{"compound": "Cs2ZrBr5Cl", "space_group": "Cm", "method": "DFT-PBEsol", "average electron effective mass [mₑ]": 1.74}
{"compound": "ordered Mg0.75Zn0.25Se", "space_group": "R-3m", "method": "DFT-r2SCAN", "direction-averaged hole mass mh (harmonic mean) [mₑ]": 0.611}
{"compound": "Na1 Rh1 S2", "space_group": "P-3m1", "system": "-1% [11-20] uniaxial strain", "method": "SevenNet-0 (machine-learned potential)", "elastic strain energy [meV per atom]": 0.393, "applied uniaxial stress (σ > 0 for tension) [GPa]": -0.677}
{"compound": "Ba2In2O5", "space_group": "P4/mmm", "method": "TM", "volume [Å^3/atom]": 16.4, "observed": "Ba2In2O5 (Ima2): volume = 16.97 Å³/atom (diffraction)"}
{"compound": "Mo1 Nb1 W4", "space_group": "C2/m", "system": "-1.5% [010] uniaxial strain", "method": "DFT-PBEsol", "volume [Å^3/atom]": 15.8}
{"compound": "ZnSc2ZrN4", "space_group": "I-4", "method": "WC", "remark": "doubtful: it includes the strain energy of another functional's geometry", "formation energy from the elements [eV/atom]": -1.33}
{"compound": "Ga1 Mn1 V1", "space_group": "I4mm", "system": "+0.75% [001] uniaxial strain", "method": "LAK", "mean density of states in a window of roughly ±0.2 eV centred on EF [states/eV per atom]": 0.913, "⟨vF⟩ [10⁵ m/s]": 2.569, "elastic strain energy [meV per atom]": 0.350, "applied uniaxial stress (σ > 0 for tension) [GPa]": 1.444}
{"compound": "B2 Hf1 Ta1", "space_group": "Amm2", "method": "optB88-vdW", "mean density of states in a window of roughly ±0.2 eV centred on EF [states/eV per atom]": 0.318, "⟨vF⟩ [10⁵ m/s]": 5.605}